First-principles data

parkerite-type Pd3Bi2Se2, -1% biaxial strain in the (100) plane
functional: GGA-PBE
calculated band gap: 0.00 eV
expt.: unstrained Pd3Bi2Se2 (C2/m): band gap 0 eV (a metal, no gap)

Hg2Be2S3Se (space group P3m1)
functional: GGA-PBE
B0: 60 GPa

GeSi2 (space group C2/m), +3.6% uniaxial strain along [100], other dimensions held
functional: GGA-PBEsol
σ_uniaxial (tensile > 0): 5.880 GPa

HfTiSi2O8 (space group I-4m2)
functional: MS2
remark: doubtful: it includes the strain energy of another functional's geometry
formation energy from the elements: -3.15 eV/atom

AuBiF4 (space group Cmmm)
functional: HSEsol
calculated Eg (direct): 1.977 eV

Sn2SiGe3 (space group Cm), +1.5% uniaxial strain along [010], other dimensions held
functional: PET-OMAD-S (machine-learned potential)
energy difference ΔE with respect to the unstrained lattice: 1.616 meV atom⁻¹
σ_uniaxial (tensile > 0): 1.319 GPa

AlBN2, two-dimensional structure
functional: DFT-LDA
ionization potential (IP): 5.63 eV

zinc-blende BP (space group F-43m), -3% uniaxial strain along [110]
functional: CHGNet 0.3.0 (machine-learned potential)
lowest optical phonon frequency at Γ (imaginary shown as negative): 530.6 cm^-1

WVS4 (space group Cmmm)
functional: HSE
net magnetization: 0.39 μ_B/atom

LuVAg (space group Fmm2)
functional: revPBE
net magnetization: 0.00 μ_B/atom

SnZnO2 (space group P4mm), at 6 GPa
functional: r2SCAN+D3(BJ)
calculated Eg (direct): 1.541 eV

Hg6PAs (space group P-6m2), at 1 GPa
functional: PBE+D3(BJ)
electronic density of states near the Fermi level (within about 0.2 eV): 0.463 states/eV per atom